Compound; Symmetry; System; expt.; Functional; Remark; Result
B1 In1 N2; R3m, no. 160; -; -; PET-OMAD-S (machine-learned potential); -; formation energy from the elements 0.04 eV atom⁻¹
Cs2 F6 Rb1 Y1; Fm-3m, no. 225; -; -; HSE06@PBE; -; theoretical energy band gap 8.34 eV
Ta4Nb2C3N3; P-62m; -; -; DFT-PBEsol; -; atomic volume 10.9 Å³/atom
Ba1 O6 Sr1 Zr2; Imm2, no. 44; (010)-plane biaxial strain: -1%; -; revPBE; doubtful; hole eff. mass (directional harmonic avg.) 2.463 mₑ
Sc2YAlAs4; Pmmm; at 5 GPa; -; DFT-PBEsol; -; average DOS within approximately ±0.2 eV of the Fermi level 0.134 states/eV per atom
GaB3N3P; P3m1; -; -; PBE+D3(BJ); doubtful: the gap is so narrow that the bands may be inverted; electron effective mass 0.90 mₑ
Al2O3 (aluminum(III) oxide); R-3, no. 148; (0001)-plane biaxial strain: -0.8%; unstrained Al2O3 (α (sapphire), R-3c): band gap = 8.8 eV; DFT-r2SCAN; -; theoretical energy band gap 6.83 eV
CdI2-type hafnium(IV) selenide; -; under biaxial strain of +1% in the (0001) plane, other dimensions fixed; unstrained HfSe2 (P-3m1): band gap = 1.13 eV; LDA (VWN)+SOC; doubtful: the gap is so narrow that the bands may be crossed or inverted; theoretical energy band gap 0.04 eV
SnCl2 (tin dichloride); -; 2D sheet, keeping the PbCl2 lattice; -; HSE03; -; theoretical smallest direct gap 3.872 eV
In1 Na1 S2; R-3m, no. 166; -; -; DFT-HSE06; -; theoretical smallest direct gap 2.994 eV
θ-tantalum(III) nitride; -; (0001)-plane biaxial strain: +1%; unstrained TaN (P-6m2): volume = 10.78 Å³/atom (diffraction); DFT-PBEsol; -; atomic volume 10.8 Å³/atom
Al2 As1 Sb1; P3m1, no. 156; +3% uniaxial deformation along [1-100]; -; DFT-PBE; -; ⟨ε_⊥⟩ -0.674 %
Ga3 In1 S1 Se3; P3m1, no. 156; P = 3 GPa; -; PET-OMat-S+D3(BJ) (machine-learned potential); -; atomic volume 23.0 Å³/atom
SiGe; C2/c; at 1 GPa; -; GFN1-xTB (tight binding); doubtful: the gap is so narrow that the bands may be inverted; hole eff. mass (directional harmonic avg.) 0.181 mₑ
Al7PAs6; R3m; +1.2% uniaxial strain along [0001]; -; DFT-PBE; -; theoretical energy band gap 1.42 eV
S3 Se1 Te2 Zn6; P3m1, no. 156; (0001)-plane biaxial strain: +1.6%; -; DFT (LDA); -; theoretical energy band gap 0.29 eV